First-principles data

[PET-OMat-S (machine-learned potential)] strontium calcium ruthenium oxide (SrCaRu2O6) [I-42m, No. 121], under an applied pressure of 8 GPa: volume = 11.5 Å³/atom
[r2SCAN meta-GGA] indium gallium selenide (InGaSe2), nanosheet, isotropic in-plane strain of -0.75%: electron effective mass = 0.17 m_e
[rev-vdW-DF2] alpha-MoO3, -1% [100] uniaxial strain: energy relative to the unstrained cell = 0.270 meV/atom, uniaxial stress, positive in tension = -0.258 GPa
[DFT (PBEsol)] barium vanadium selenide (BaVSe3) [P63/mmc, No. 194], ferromagnetic configuration: lattice constant a = 6.866 Å, lattice constant c = 5.843 Å, density = 5.920 g/cm³, mean distance to the nearest neighbour = 2.675 Å [experiment: BaVSe3 (P63/mmc): a = 6.999, c = 5.862 Å (295 K)]
[DFT (PBE)] CaF2 [Fm-3m]: volume = 13.9 Å³/atom [experiment: volume = 13.59 Å³/atom (diffraction)]
[DFT (PBE)] CGePb2 [R3m, No. 160]: volume = 26.5 Å³/atom
[DFT (PBEsol)] TiNbMo2 [Fm-3m]: bulk modulus = 207 GPa
[r2SCAN meta-GGA] zirconium silicide (ZrSi2) [Cmcm, No. 63]: lattice constant a = 3.688 Å, lattice constant b = 14.86 Å, lattice constant c = 3.666 Å, density = 4.870 g/cm³, mean distance to the nearest neighbour = 2.571 Å [experiment: a = 3.698, b = 14.761, c = 3.665 Å (X-ray powder diffraction, on the paper's own axes), density = 4.88 g/cm³ (orthorhombic, theoretical density)]
[DFT-LDA] vanadium chloride (VCl3) [R-3, No. 148], (0001)-plane biaxial strain: +1.5% (remark: not the ground state): theoretical band gap = 0.00 eV [experiment: VCl3 (R-3): band gap = 2.08 eV (film, 1 layer, 4.3 K, scanning tunnelling spectroscopy)]
[PBEsol+D3] lanthanum aluminum oxide (LaAlO3) [I4/mcm, No. 140] (remark: doubtful: it includes the strain energy of another functional's geometry): formation energy = -3.65 eV/atom [experiment: LaAlO3 (perovskite, R-3c): formation enthalpy = -1801.6 kJ/mol (298 K)]
[DFT (PBEsol)] gallium indium nitride (GaInN2) [P3m1, No. 156]: volume = 13.4 Å³/atom
[PET-OMat-S (machine-learned potential)] ruthenium zirconium titanium nitride (RuZrTiN3) [P3m1, No. 156]: lowest optical phonon at the zone centre (negative if imaginary) = 73.31 cm⁻¹
[DFT (PBE)] iron nickel boride (FeNiB) [Ima2, No. 46], under an applied pressure of 4 GPa: theoretical band gap = 0.00 eV
[PBE+D3(BJ)] Br3I3Ti2 [Pm, No. 6]: mean distance from the Ti site to its 8 nearest neighbours = 2.761 Å
[DFT (PBE)] chromium tungsten molybdenum nitride (Cr2WMoN4) [Cm, No. 8]: lattice constant a = 11.93 Å, lattice constant b = 2.797 Å, lattice constant c = 4.842 Å, density = 9.882 g/cm³, mean distance to the nearest neighbour = 2.072 Å, β of the conventional cell = 113.8 °
[PBE+D3(BJ)] indium telluride (InTe) [P63/mmc, No. 194]: density = 6.731 g/cm³, mean distance to the nearest neighbour = 3.109 Å, lattice constant a = 4.263 Å, lattice constant c = 7.601 Å, shortest distance from In to another atom = 3.109 Å [experiment: InTe (I4/mcm): density = 6.29 g/cm³ (298 K)]